Calculated properties

PET-OMAD-S (machine-learned potential) predicts that CuGaC4P2N2 (space group Cmm2) has a V/N of 24.0 Å³ per atom.
DFT (r2SCAN) gives In2AlBAs4 (space group Amm2) a min. optical phonon freq. at Γ (imag. as negative) of 47.77 cm⁻¹.
HISS gives the strontium gallium selenide Sr3Ga2Se6 (space group I4/mmm) a N(E) within ~0.4 eV of E_F of 0.134 states/eV per atom.
PBEsol+D3(BJ) predicts that Cd5Se3Te2 (space group Imm2) (-1.6% biaxial strain in the (010) plane) has a calculated E_g of 0.32 eV. When CdSe0.6Te0.4 (hexagonal, P63mc) is measured, the band gap is 1.55 eV (film, optical absorption).
DFT-PBEsol predicts that Ag2GaAlO4 (space group I-4) has a calculated E_g of 0.20 eV.
hybrid DFT (HSE06) gives MnCoZn4 intermetallic (space group P4/mmm) (-3% uniaxial strain along [100]) (remark: without LO-TO splitting) a highest optical phonon frequency at Γ of 218 cm⁻¹.
vdW-DF2 gives the palladium zinc antimonide PdZnSb2 (space group P-3m1) a N(E) within ~0.2 eV of E_F of 0.461 states/eV per atom and an avg. Fermi velocity v_F of 5.764 10⁵ m/s.
MS2 gives the lutetium potassium oxide LuKO2 (space group R-3m) (remark: doubtful: it includes the strain energy of another functional's geometry) an enthalpy of formation of -2.60 eV atom⁻¹.
hybrid DFT (HSE06) gives copper(III) fluoride (space group R-3c) (remark: doubtful) a V/N of 13.0 Å³ per atom.
DFT-PBEsol gives IrCd2 intermetallic (space group Fm-3m) a V/N of 20.7 Å³ per atom.
DFT-PBEsol gives TaIrRhZn intermetallic (space group I-4m2) (+1.5% uniaxial strain along [001]) (remark: without LO-TO splitting) a highest optical phonon frequency at Γ of 204 cm⁻¹.
hybrid DFT (HSE06) gives the calcium palladium silver silicide CaPdAgSi2 (space group I-4m2) a N(E) within ~0.2 eV of E_F of 0.345 states/eV per atom.
PET-OMat-S (machine-learned potential) gives Ga2Al2AsSb3 (space group Cm) (on the lattice of Ga2Al2PSb3) (remark: without LO-TO splitting) a highest optical phonon frequency at Γ of 333 cm⁻¹.
DFT (r2SCAN) predicts that Sc2RuPt (space group P4/mmm) has a V/N of 16.9 Å³ per atom.
DFT-PBEsol predicts that Ti3Ir2Pt intermetallic (space group P4/mmm) (-1.2% biaxial strain in the (001) plane) has a V/N of 14.6 Å³ per atom.
PET-OMAD-S (machine-learned potential) predicts that Ti3Ta3C4Si2 (space group P3m1) has a V/N of 12.2 Å³ per atom.
DFT (r2SCAN) predicts that BaCa2Zn2 intermetallic (space group Cmmm) has a bulk elastic modulus of 22 GPa.
PET-OMAD-S (machine-learned potential) gives Sc4Sb3Se (space group Pm-3m) an enthalpy of formation of -1.17 eV atom⁻¹.
r2SCAN+D3(BJ) gives barium zincate (space group P3121) (remark: without LO-TO splitting) a highest optical phonon frequency at Γ of 637 cm⁻¹.
DFT-PBEsol gives Au2Cu3 intermetallic (space group R-3m) an enthalpy of formation of 0.08 eV atom⁻¹.
DFT-PBEsol predicts that Ca2CdTeO6 (space group R3) has a V/N of 13.2 Å³ per atom.
DFT (r2SCAN) predicts that NaRuF6 (space group R-3) (+1% biaxial strain in the (0001) plane, other dimensions held) has a mean NN distance of 1.920 Å, a minimum first-shell distance around Ru of 1.867 Å and a largest Ru–ligand distance in the first coordination shell of 1.867 Å.
r2SCAN+D3(BJ) gives the lithium vanadium fluoride LiVF6 (space group C2/m) an enthalpy of formation of -3.04 eV atom⁻¹.
DFT (r2SCAN) gives the rubidium lithium fluoride RbLi2F3 (space group Immm) an electron band mass of 0.57 m_e.